Calculated properties

HSE06 hybrid DFT run on orthorhombic La2 S1 Se2 in Pnma finished: calculated E_gap = 1.4 eV
r2SCAN+U run on rhombohedral sodium iron oxide Na₇Fe₆O₁₃ in R3̄ finished: cell volume per atom = 11 Å³ per atom
r2SCAN meta-GGA run on orthorhombic As2 Mn3 Na4 Se2 in Cmm2 finished: calculated direct gap E_g^dir = 1.07 eV
r2SCAN meta-GGA run on monoclinic lanthanum copper titanium oxide La₂CuTiO₆ in P2₁/c finished: cell volume per atom = 12 Å³ per atom
r2SCAN meta-GGA run on monoclinic Cs₅InSn₃ intermetallic in P2₁/m finished: cell volume per atom = 51 Å³ per atom
r2SCAN+U run on K4Co3F12 in P4/mmm finished: calculated direct gap E_g^dir = 2.31 eV
r2SCAN+rVV10 run on trigonal rubidium gold selenide RbAu₃Se₂ in P3̄m1 finished: cell volume per atom = 28 Å³ per atom [experiment: volume = 28.17 Å³/atom (diffraction)]
HSEsol run on tetragonal germanium disulfide (GeS₂) in P4₂/nmc finished: formation enthalpy = -0.4 eV per atom [experiment: GeS2 (P21/c): formation enthalpy = -125 kJ/mol (at 298 K, by fluorine bomb calorimetry)]